crystal & symmetry & case & theory & computed direct gap Eg,dir [eV] & measured \\
\hline
ZnGePAs & I2₁2₁2₁ & -1% uniaxial strain along [010] & DFT (PBE) & 0.567 & - \\
MoCr₂Si₆ & C222 & - & HSE03 & 1.140 & - \\
Mg₂CdIn₂SiO₈ & Cm & +1.6% biaxial strain in the (001) plane & DFT (PBE) & 1.363 & - \\
BaTe₃ (barium tritelluride) & P4̄2₁m & -1.2% uniaxial strain along [100] & r2SCAN meta-GGA & 0.891 & - \\
ZnHfTa2O8 & P2 & - & TPSS & 3.954 & - \\
ScSbTe3 & - & sheet & HSE06 hybrid DFT & 1.584 & - \\
Ba₂TiSnO₆ & P4/mmm & +1.6% biaxial strain in the (001) plane & optB88-vdW & 2.545 & - \\
HfTiO₄ (hafnium titanate) & I4̄m2 & +0.75% biaxial strain in the (001) plane & DFT (PBE) & 2.432 & - \\
GaSe (gallium selenide) & - & 2D slab & HSE06@PBE & 2.670 & - \\
bixbyite indium oxide & - & - & DFT (PBEsol) & 1.038 & optical gap 3.7 eV (roughly, the onset of strong absorption, above a weak onset, at an unstated temperature) \\
Cs3Sb2I9 & P-3m1 & +2.4% biaxial strain in the (0001) plane, other dimensions held & HSE06@PBE & 2.107 & - \\
GaAl₂P₃ & Cm & +4.5% uniaxial strain along [001], other dimensions held & PBE0@PBE & 3.047 & - \\
MgCdZn₂O₄ & Amm2 & +2% uniaxial strain along [100] & PBE0@PBE & 2.985 & - \\
La2LuAlO6 & C2/m & -2.4% uniaxial strain along [010] & PBE0@PBE & 6.879 & - \\
AlB2P2Sb & P3m1 & at 2.5 GPa & HSE06@PBE & 1.350 & - \\
Mg₂PCl & R3m & - & rev-vdW-DF2 & 0.203 & - \\